At the DFT-r2SCAN level, zinc-blende ZnS (F-43m) (-1% (111) biaxial strain) shows a lattice thermal conductivity at room temperature, averaged over x, y and z of 37.50 W m⁻¹ K⁻¹, a κL (⊥ c, 300 K) of 37.33 W m⁻¹ K⁻¹, a c-axis lattice thermal conductivity at room temperature of 37.83 W m⁻¹ K⁻¹ and a Tr(κL)/3 at room temperature with zero isotopic mass variance of 43.03 W m⁻¹ K⁻¹. In the lab, ZnS (cubic, F-43m) shows a thermal conductivity of 27 W/(m K) (single crystal, undoped). In the lab, unstrained ZnS (F-43m) shows a thermal conductivity of 27 W/(m K) (300 K).
According to PET-OMat-S (machine-learned potential), CuAu-ordered Ga₀.₅Al₀.₅N (P-4m2) has a lattice thermal conductivity at room temperature, averaged over x, y and z of 124.4 W m⁻¹ K⁻¹, a κL (⊥ c, 300 K) of 138.8 W m⁻¹ K⁻¹, a c-axis lattice thermal conductivity at room temperature of 95.49 W m⁻¹ K⁻¹ and a Tr(κL)/3 at room temperature with zero isotopic mass variance of 132.5 W m⁻¹ K⁻¹.
At the DFT-PBEsol level, normal spinel magnesium orthotitanate (Fd-3m) shows a lattice thermal conductivity at room temperature, averaged over x, y and z of 25.92 W m⁻¹ K⁻¹ and a Tr(κL)/3 at room temperature with zero isotopic mass variance of 26.48 W m⁻¹ K⁻¹.
At the PET-OMat-S+D3(BJ) (machine-learned potential) level, t-selenium shows a lattice thermal conductivity at room temperature, averaged over x, y and z of 2.774 W m⁻¹ K⁻¹, a κL (⊥ c, 300 K) of 1.735 W m⁻¹ K⁻¹, a c-axis lattice thermal conductivity at room temperature of 4.851 W m⁻¹ K⁻¹ and a Tr(κL)/3 at room temperature with zero isotopic mass variance of 2.824 W m⁻¹ K⁻¹. As measured, it has a thermal conductivity of 2 W/(m K) (298 K), a thermal conductivity of 1.31 W/(m K) (gray, in the basal plane, 300 K) and a thermal conductivity of 4.52 W/(m K) (gray (trigonal), along c, 298 K).
At the DFT-r2SCAN level, ZnTe (R3m) shows a lattice thermal conductivity at room temperature, averaged over x, y and z of 15.06 W m⁻¹ K⁻¹, a κL (⊥ c, 300 K) of 15.51 W m⁻¹ K⁻¹ and a Tr(κL)/3 at room temperature with zero isotopic mass variance of 15.60 W m⁻¹ K⁻¹. Experiment gives ZnTe (F-43m) a thermal conductivity of 0.18 W/(cm K) (300 K, lattice part). Experiment gives ZnTe (cubic, F-43m) a thermal conductivity of 0.18 W/(cm K) (300 K).
At the PET-OMat-S (machine-learned potential) level, SnSiO4 (Cmmm) (+4.5% shear strain between [001] and [010]) shows a lattice thermal conductivity at room temperature, averaged over x, y and z of 19.09 W m⁻¹ K⁻¹ and a Tr(κL)/3 at room temperature with zero isotopic mass variance of 19.70 W m⁻¹ K⁻¹.
At the DFT-r2SCAN level, ordered Zn₀.₅Cd₀.₅Se (P3m1) (2/2 superlattice) shows a lattice thermal conductivity at room temperature, averaged over x, y and z of 4.837 W m⁻¹ K⁻¹, a κL (⊥ c, 300 K) of 5.200 W m⁻¹ K⁻¹, a c-axis lattice thermal conductivity at room temperature of 4.112 W m⁻¹ K⁻¹ and a Tr(κL)/3 at room temperature with zero isotopic mass variance of 4.967 W m⁻¹ K⁻¹.
At the DFT-r2SCAN level, lithium peroxide (P-62m) shows a lattice thermal conductivity at room temperature, averaged over x, y and z of 9.022 W m⁻¹ K⁻¹, a κL (⊥ c, 300 K) of 8.093 W m⁻¹ K⁻¹, a c-axis lattice thermal conductivity at room temperature of 10.88 W m⁻¹ K⁻¹ and a Tr(κL)/3 at room temperature with zero isotopic mass variance of 9.072 W m⁻¹ K⁻¹.